First-principles data

TaNbCo2Si2 (P-4m2), -1.5% biaxial strain parallel to (001); PBEsol; volume per atom 14.2 Å^3/atom
BaSrIn (F-43m); PET-MAD-S 1.6 (machine-learned potential); formation energy -0.37 eV/atom
Pt3Zn (I4/mmm); r2SCAN; D_calc 18.16 g/cm^3; ⟨dNN⟩ 2.750 Å; a-axis lattice constant 3.934 Å; c-axis lattice parameter 7.689 Å; average of the 12 shortest interatomic distances from the Pt site 2.761 Å
SrYAgS3 (Cmcm); r2SCAN; electron band mass 0.74 m0
ReWCr10 (C2/m); LDA (remark: doubtful: the run may have ended in a false, metastable or unconverged electronic or spin state); N(E) within ~0.4 eV of EF 1.028 states/eV per atom; largest single-site spin moment (m_max) 0.001 μB
Bi4As2Se3S (Cm); r2SCAN; a-axis lattice constant 11.18 Å; lattice parameter b 4.142 Å; c-axis lattice parameter 13.24 Å; D_calc 7.371 g/cm^3; ⟨dNN⟩ 2.632 Å; β angle of the conventional unit cell 112.7 degrees
La2Cu2Sn (Immm); PBEsol; intrinsic resistivity at 300 K 54.2 micro-ohm cm
CaMgGe (P4/nmm); HSE06; formation energy -0.59 eV/atom
FePO (P21/c); LDA; N(E) within ~0.4 eV of EF 0.845 states/eV per atom; spin polarisation in the vicinity of the Fermi level -90.55 %; largest single-site spin moment (m_max) 1.029 μB
TaRuAs (F-43m); PBEsol; directionally averaged hole effective mass (harmonic mean) 0.623 m0; GH 70.63 GPa; Young's modulus (Voigt–Reuss–Hill average) 190.4 GPa; elastic stiffness coefficient c11 282.6 GPa; elastic stiffness coefficient c12 172.0 GPa
SrV2PdSe8 (P-3); LDA+U (remark: without LO-TO splitting); maximum zone-center phonon frequency (no LO-TO splitting) 390 cm-1
strontium hexafluorogermanate (R-3m); PBEsol; electron band mass 0.58 m0
Hf4CN3 (Cmmm), on the lattice of Ti4CN3; PBEsol; computed bandgap energy 0.00 eV
Mo4STe7 (P3m1), -1% uniaxial strain along [0001]; rVV10; strain energy 0.413 meV/atom; σ_uniaxial (tensile > 0) -0.532 GPa
β-cristobalite silicon dioxide (I-42d), +4.5% biaxial strain parallel to (110); MACE-MPA-0 (machine-learned potential); volume per atom 17.1 Å^3/atom [experiment: unstrained SiO2 (P3121): volume 12.58 Å³/atom (diffraction)]
Sc3Rh2Zn (P4/mmm); vdW-DF-cx; N(E) within ~0.2 eV of EF 0.479 states/eV per atom
MnCuFe2Pt2Ni6 (I4mm); AM05 (remark: doubtful: it includes the strain energy of another functional's geometry); formation energy -0.03 eV/atom
monoclinic tungsten diphosphide; BEEF-vdW; N(E) within ~0.2 eV of EF 0.306 states/eV per atom
CaZnAsF (P4/nmm); PBEsol (remark: without LO-TO splitting); maximum zone-center phonon frequency (no LO-TO splitting) 308 cm-1
TiAlAg2 (Cmcm); PBEsol (remark: doubtful: the cell and its end members may not have kept one structure); alloy formation enthalpy from the P63/mmc parent compounds TiAg3 and TiAl3 -63.65 meV/atom
SiGeS4 (I41/a); M11-L; electron band mass 0.35 m0
TiAu4 (I4/m), +1.5% uniaxial strain along [100], other dimensions held; r2SCAN; N(E) within ~0.2 eV of EF 0.648 states/eV per atom; strain energy 2.292 meV/atom; σ_uniaxial (tensile > 0) 2.843 GPa
CdZn5Se2Te4 (P3m1); HSE06; computed Eg (direct) 1.607 eV
NbVB2 (Amm2); vdW-DF3-opt1; volume per atom 10.2 Å^3/atom